{"formula": "niobium(II) sulfide", "sg": "Cmcm", "xc": "HSE12", "density of states N(E) averaged over approximately EF ± 0.4 eV [states/eV per atom]": 0.469}
{"formula": "Ru4Sr2Ge2AsP", "sg": "Amm2", "xc": "DFT-LDA", "density of states N(E) averaged over approximately EF ± 0.4 eV [states/eV per atom]": 0.455, "ΔH_mix relative to SrRu2GeP (I4mm) and SrRu2GeAs (I4mm) [meV atom⁻¹]": -0.458}
{"formula": "BiCo4Mn4Sb3", "sg": "P-43m", "case": "on the lattice of Mn4Rh4BiSb3", "xc": "DFT (r2SCAN)", "density of states N(E) averaged over approximately EF ± 0.4 eV [states/eV per atom]": 0.984, "spin polarization near the Fermi level [%]": -51.67}
{"formula": "L10 PtZn", "xc": "SCAN", "density of states N(E) averaged over approximately EF ± 0.4 eV [states/eV per atom]": 0.208}
{"formula": "AuAg4Sn", "sg": "Pm", "xc": "optB88-vdW", "density of states N(E) averaged over approximately EF ± 0.4 eV [states/eV per atom]": 0.280}
{"formula": "PbMnSc", "sg": "P63/mmc", "xc": "hybrid DFT (HSE06)", "density of states N(E) averaged over approximately EF ± 0.4 eV [states/eV per atom]": 0.620, "spin polarization near the Fermi level [%]": -39.85, "maximum local spin moment [Bohr magnetons]": 4.494}
{"formula": "VNi2", "sg": "Cmcm", "xc": "DFT-LDA", "density of states N(E) averaged over approximately EF ± 0.4 eV [states/eV per atom]": 1.010, "spin polarization near the Fermi level [%]": -0.42, "maximum local spin moment [Bohr magnetons]": 0.134}
{"formula": "monoclinic wolframite-type cupric tungstate", "experiment": "CuWO4 (P-1): ordered moment 0.67 μB (for Cu)", "xc": "DFT-LDA", "remark": "not the ground state", "density of states N(E) averaged over approximately EF ± 0.4 eV [states/eV per atom]": 0.326, "spin polarization near the Fermi level [%]": -18.54, "maximum local spin moment [Bohr magnetons]": 0.484}
{"formula": "WTiMo2Te8", "sg": "Pmm2", "xc": "rVV10", "density of states N(E) averaged over approximately EF ± 0.4 eV [states/eV per atom]": 0.498, "polycrystalline shear modulus in the Voigt-Reuss-Hill approximation [GPa]": 22.16, "aggregate Young's modulus Y (VRH) [GPa]": 55.78, "Poisson's ratio (Voigt–Reuss–Hill average)": 0.259}
{"formula": "Mo3ReS4Se2Te2", "sg": "P3m1", "xc": "TASK", "density of states N(E) averaged over approximately EF ± 0.4 eV [states/eV per atom]": 0.266}
{"formula": "AlAuLa", "sg": "Imm2", "xc": "LAK", "density of states N(E) averaged over approximately EF ± 0.4 eV [states/eV per atom]": 0.532}
{"formula": "Ga4Au4ZrHfBa2", "sg": "Imm2", "xc": "DFT (PBEsol)", "density of states N(E) averaged over approximately EF ± 0.4 eV [states/eV per atom]": 0.451, "polycrystalline shear modulus in the Voigt-Reuss-Hill approximation [GPa]": 38.77, "aggregate Young's modulus Y (VRH) [GPa]": 100.3, "largest normal-mode wavenumber at the simulation cell's Brillouin-zone center [1/cm]": 218.8, "ΔH_mix relative to BaHfAu2Ga2 (P-6m2) and BaZrAu2Ga2 (P-6m2) [meV atom⁻¹]": -0.065, "Poisson's ratio (Voigt–Reuss–Hill average)": 0.294}
{"formula": "Ti3W3Ge2Si", "sg": "P-62m", "xc": "HISS", "density of states N(E) averaged over approximately EF ± 0.4 eV [states/eV per atom]": 0.449, "polycrystalline shear modulus in the Voigt-Reuss-Hill approximation [GPa]": 100.4, "aggregate Young's modulus Y (VRH) [GPa]": 260.9, "single-crystal elastic constant C11 [GPa]": 367.6, "single-crystal elastic constant C12 [GPa]": 184.5, "single-crystal elastic constant C13 [GPa]": 133.2}
{"formula": "NbCrMo", "sg": "Imma", "xc": "DFT-LDA", "density of states N(E) averaged over approximately EF ± 0.4 eV [states/eV per atom]": 1.143, "ΔH_mix relative to NbCr2 (Fd-3m) and NbMo2 (Fd-3m) [meV atom⁻¹]": 32.10}
{"formula": "ZrTi3N2", "sg": "Imma", "case": "at 4 GPa", "xc": "DFT (r2SCAN)", "density of states N(E) averaged over approximately EF ± 0.4 eV [states/eV per atom]": 0.478}
{"formula": "Ni3Fe", "sg": "P4/mmm", "case": "on the lattice of FePt3", "experiment": "unstrained Ni3Fe (Cu3Au type, Pm-3m): ordered moment 2.97 μB (for Fe, ordered, neutron diffraction)", "xc": "rVV10", "density of states N(E) averaged over approximately EF ± 0.4 eV [states/eV per atom]": 1.817, "spin polarization near the Fermi level [%]": -13.69, "maximum local spin moment [Bohr magnetons]": 3.293}
{"formula": "Pb3C2Ge", "sg": "Cm", "xc": "hybrid DFT (HSE06)", "density of states N(E) averaged over approximately EF ± 0.4 eV [states/eV per atom]": 0.123}
{"formula": "CoAl2Cu", "sg": "P4/mmm", "xc": "DFT (PBEsol)", "density of states N(E) averaged over approximately EF ± 0.4 eV [states/eV per atom]": 0.413, "spin polarization near the Fermi level [%]": 1.27, "largest normal-mode wavenumber at the simulation cell's Brillouin-zone center [1/cm]": 368.0, "maximum local spin moment [Bohr magnetons]": 0.393}
{"formula": "PtPd3Mn4", "sg": "I4/mmm", "case": "-1.2% uniaxial strain along [100]", "xc": "hybrid DFT (HSE06)", "density of states N(E) averaged over approximately EF ± 0.4 eV [states/eV per atom]": 0.255, "maximum local spin moment [Bohr magnetons]": 4.479, "strain-induced change in total energy [meV atom⁻¹]": 0.856, "uniaxial stress (tension positive) [GPa]": -1.530}
{"formula": "Sr2P", "sg": "R-3m", "xc": "rev-vdW-DF2", "density of states N(E) averaged over approximately EF ± 0.4 eV [states/eV per atom]": 0.531}
{"formula": "SrMnCoAs2", "sg": "F222", "xc": "DFT-LDA", "density of states N(E) averaged over approximately EF ± 0.4 eV [states/eV per atom]": 0.829, "maximum local spin moment [Bohr magnetons]": 0.665}
{"formula": "Pt4LaCa", "sg": "C2/m", "xc": "BLYP", "density of states N(E) averaged over approximately EF ± 0.4 eV [states/eV per atom]": 0.641}
{"formula": "AuWSe4", "sg": "P2/m", "xc": "DFT (r2SCAN)", "density of states N(E) averaged over approximately EF ± 0.4 eV [states/eV per atom]": 0.404, "largest normal-mode wavenumber at the simulation cell's Brillouin-zone center [1/cm]": 224.6}
{"formula": "CdPb3S4", "sg": "Pm-3m", "xc": "DFT-LDA", "density of states N(E) averaged over approximately EF ± 0.4 eV [states/eV per atom]": 0.136, "polycrystalline shear modulus in the Voigt-Reuss-Hill approximation [GPa]": 35.50, "aggregate Young's modulus Y (VRH) [GPa]": 90.82, "largest normal-mode wavenumber at the simulation cell's Brillouin-zone center [1/cm]": 157.7, "Poisson's ratio (Voigt–Reuss–Hill average)": 0.279, "longitudinal sound speed in the polycrystalline material [km/s]": 3.882}